{"formula": "ordered SnS₀.₈Se₀.₂", "sg": "I4/m, No. 87", "xc": "PBEsol", "theoretical E_gap [eV]": 0.00, "observed": "SnS0.8Se0.2 (alloy, orthorhombic, Pnma): smallest direct gap 1.2 eV (film, UV-Vis transmission)"}
{"formula": "ordered Mg₀.₅Cd₀.₅Y₃Al₂", "sg": "P4/mmm, No. 123", "xc": "LDA", "DOS within ~0.4 eV of E_F [states/eV per atom]": 0.599}
{"formula": "InAl2GaP3Sb", "sg": "Ima2", "xc": "PET-OMat-S (machine-learned potential)", "formation energy [eV per atom]": -0.32}
{"formula": "rock-salt HfC", "xc": "MACE-MPA-0 (machine-learned potential)", "mean atomic volume [A^3/atom]": 12.6}